Simulation summary

With HSE06, we obtain for wolframite-type magnesium tungstate a theoretical bandgap energy of 4.86 eV. Experimentally, MgWO4 (P2/c) has an optical gap of 4.17 eV (at an unstated temperature, by ultraviolet–visible spectroscopy, on a sample made by solid-state reaction).

With PET-OMat-S (machine-learned potential), we obtain for ScRuGa5 (space group P4/mmm) (remark: without LO-TO splitting) a top zone-centre optical mode of 258 cm-1.

Calculations on Ti4AgAl3 (space group I4/mmm) with r²SCAN+D3(BJ)-ATM yield a N(E) within ~0.2 eV of E_F of 0.825 states/eV per atom.

Calculations on chalcostibite CuSbS2 (space group Pnma) (+3.6% uniaxial strain along [100]) with HSE06 yield a lowest Γ-point phonon frequency excluding acoustic modes (imaginary reported as negative) of 36.26 cm-1.

With r²SCAN, we obtain for calcium fluoride (space group Pnma) a formation energy per atom of -4.21 eV atom⁻¹. Measurements on CaF2 (fluorite, Fm-3m) find a formation enthalpy of -1219.6 kJ/mol (298.15 K).

With PBEsol, we obtain for HfTiMnPd (space group P4mm) a lowest Γ-point phonon frequency excluding acoustic modes (imaginary reported as negative) of 99.68 cm-1.

With PBEsol, we obtain for Ag2GeSSe2 (space group Imm2) a N(E) within ~0.2 eV of E_F of 0.229 states/eV per atom, a polycrystalline shear modulus in the Voigt-Reuss-Hill approximation of 13.11 GPa, a VRH Young's modulus of 36.45 GPa, a Poisson's ratio (Voigt–Reuss–Hill average) of 0.390, a longitudinal sound velocity v_l (polycrystalline) of 3.611 km/s and a shear sound speed (polycrystalline) of 1.532 km/s.

With mBEEF, we obtain for face-centered cubic ruthenium a volume of 13.3 Å3/atom. Experimentally, Ru (P63/mmc) has a volume of 13.57 Å³/atom (diffraction).

Calculations on Ge3C (space group P-3m1) with HSE12s yield a N(E) within ~0.2 eV of E_F of 0.118 states/eV per atom, a polycrystalline shear modulus in the Voigt-Reuss-Hill approximation of 68.39 GPa, a VRH Young's modulus of 167.9 GPa, an elastic constant C11 of 177.8 GPa, an elastic constant C12 of 59.54 GPa and an elastic constant C13 of 44.64 GPa.

Calculations on Sr2OsH6 (space group Fm-3m) with r²SCAN yield a mass density of 5.585 g/cm³, an avg. NN distance r_NN of 1.941 angstrom, a lattice parameter along the a axis of 7.617 angstrom and an average nearest-neighbor distance around Sr (CN = 12) of 2.699 angstrom.

With AM05, we obtain for Mg3Zn4O7 (space group R3m) a directional harmonic mean hole mass ⟨1/m_h*⟩⁻¹ of 0.879 m_0.

Calculations on ErScO2 (space group R-3m) with HSE06 yield a N(E) within ~0.2 eV of E_F of 0.811 states/eV per atom, a degree of spin polarisation around E_F of -84.04 % and a highest spin magnetic moment among all atomic sites of 2.674 Bohr magnetons.